{"compound": "NbNiGe", "space_group": "P-62m", "method": "DFT (r2SCAN)", "volume [Å³ per atom]": 14.2}
{"compound": "K₂Zn₂PAs", "space_group": "No. 187", "method": "PET-OMat-S (machine-learned potential)", "elastic constant C44 [GPa]": 14.64, "Poisson's ratio (Hill average)": 0.196, "longitudinal speed of sound in a polycrystal [km/s]": 4.506, "transverse speed of sound in a polycrystal [km/s]": 2.771, "elastic Debye temperature [K]": 306.4}
{"compound": "Te2Se", "space_group": "R3m", "method": "rev-vdW-DF2", "lowest optical phonon at the zone centre (negative if imaginary) [cm⁻¹]": 89.07}
{"compound": "magnesium indium sulfide (MgIn₂S₄)", "space_group": "No. 121", "method": "PET-OMat-S+D3(BJ) (machine-learned potential)", "volume [Å³ per atom]": 24.6, "experimental value": "MgIn2S4 (Fd-3m): volume = 21.80 Å³/atom (diffraction)"}